When tetragonal Pd5AgTe (space group P4/mmm) is calculated with r²SCAN, the unit-cell parameter a is 4.033 Å. In experiments on unstrained LuPO4 (I41/amd), the density is 6.53 g/cm³. In experiments on unstrained LuPO4 (zircon, I41/amd), a = 6.792, c = 5.954 Å. We ran r²SCAN on xenotime-type LuPO4 (uniaxial [001] strain of -3%) and found that its unit-cell parameter a is 6.863 Å, its cell length c is 5.776 Å, its crystal density is 6.591 g cm⁻³, its average nearest-neighbor distance ⟨d_NN⟩ is 1.659 Å, its minimum first-shell coordination distance d_min of Lu is 2.277 Å and its longest Lu–neighbour distance in the first coordination sphere is 2.288 Å. We ran r²SCAN on orthorhombic NbNi2 (space group Cmcm) (biaxial ε_∥ = +1.6%, (001) plane) and found that its unit-cell parameter a is 7.928 Å, its unit-cell parameter b is 4.563 Å, its cell length c is 4.371 Å, its crystal density is 8.833 g cm⁻³, its average nearest-neighbor distance ⟨d_NN⟩ is 2.542 Å and its minimum first-shell coordination distance d_min of Ni is 2.542 Å. We ran r²SCAN on tetragonal Au2AgIn2Sn (space group P-4m2) and found that its unit-cell parameter a is 4.643 Å, its cell length c is 6.439 Å, its crystal density is 10.17 g cm⁻³, its average nearest-neighbor distance ⟨d_NN⟩ is 2.824 Å, its minimum first-shell coordination distance d_min of Sn is 2.820 Å and its longest Sn–neighbour distance in the first coordination sphere is 2.820 Å. When GaP (P63mc) is measured, a = 3.839, c = 6.34 Å (nanostructure, powder X-ray diffraction). When unstrained GaP (zincblende, F-43m) is measured, the density is 4.13 g/cm³ (300 K). When hexagonal GaP (biaxial ε_∥ = +1.5%, (11-20) plane) is calculated with r²SCAN, the unit-cell parameter a is 3.877 Å, the cell length c is 6.430 Å, the crystal density is 4.040 g cm⁻³, the average nearest-neighbor distance ⟨d_NN⟩ is 2.368 Å, the minimum first-shell coordination distance d_min of P is 2.368 Å and the longest P–neighbour distance in the first coordination sphere is 2.396 Å. When trigonal HfSnS2Se2 (space group P-3m1) is calculated with r²SCAN+D3(BJ), the unit-cell parameter a is 3.703 Å, the cell length c is 12.10 Å, the crystal density is 6.002 g cm⁻³, the average nearest-neighbor distance ⟨d_NN⟩ is 2.617 Å, the minimum first-shell coordination distance d_min of S is 2.582 Å and the longest S–neighbour distance in the first coordination sphere is 2.582 Å. When monoclinic InGaAlVAs4 (space group Pm) (uniaxial [100] strain of +1.6%) is calculated with r²SCAN, the unit-cell parameter a is 7.141 Å, the unit-cell parameter b is 4.083 Å, the cell length c is 7.137 Å, the crystal density is 4.756 g cm⁻³, the average nearest-neighbor distance ⟨d_NN⟩ is 2.487 Å and the minimum first-shell coordination distance d_min of As is 2.447 Å. We ran r²SCAN on FrGaO2 (space group I-42d) (-2.4% biaxial strain in the (001) plane) and found that its unit-cell parameter a is 5.822 Å, its cell length c is 8.624 Å, its crystal density is 7.380 g cm⁻³, its average nearest-neighbor distance ⟨d_NN⟩ is 2.169 Å, its minimum first-shell coordination distance d_min of Ga is 1.841 Å and its longest Ga–neighbour distance in the first coordination sphere is 1.841 Å.